SnGeSiSe₆ (space group P2, monoclinic) | HSE06@PBE | calculated smallest direct gap 1.052 eV
Na₆AsPO₈ (space group P23, cubic), at 2.5 GPa | DFT (PBE) | calculated smallest direct gap 3.395 eV
InAlAsP (space group P3m1) | HSE06 hybrid DFT | calculated smallest direct gap 1.419 eV
ordered Mg₀.₅Zn₀.₅O (space group P4/mmm, tetragonal), +3% biaxial strain in the (001) plane | GW (G0W0 from PBE) | calculated smallest direct gap 3.698 eV; vs experiment: Mg0.5Zn0.5O (alloy, P63mc): band gap = 4.5 eV (film)
GaInO₃ (space group Cm, monoclinic) | HSEsol | calculated smallest direct gap 2.857 eV; vs experiment: GaInO3 (β-Ga2O3 type, C2/m): band gap = 3.3 eV (approximate)
ZnGeH6 (space group Imma) | HSE06@PBE | calculated smallest direct gap 2.474 eV
HfKCsF₆ (space group P3m1, trigonal), +2.4% biaxial strain in the (0001) plane, other dimensions held | HSE06@PBE | calculated smallest direct gap 9.314 eV
CaSnHf2O6 (space group P4/mmm) | WC | calculated smallest direct gap 2.814 eV
Ge₂Y₂Te₅ (space group P-3m1, trigonal), -3% biaxial strain in the (0001) plane | DFT (PBE) | calculated smallest direct gap 0.977 eV
GeBiInTe4, sheet | HSE06 hybrid DFT | calculated smallest direct gap 1.045 eV
Al₂Ga₄NAs₅ (space group P3m1, trigonal) | PBE0 | calculated smallest direct gap 0.634 eV
GaCaGeH (space group P3m1, trigonal), -1% biaxial strain in the (0001) plane | HSE06@PBE | calculated smallest direct gap 1.654 eV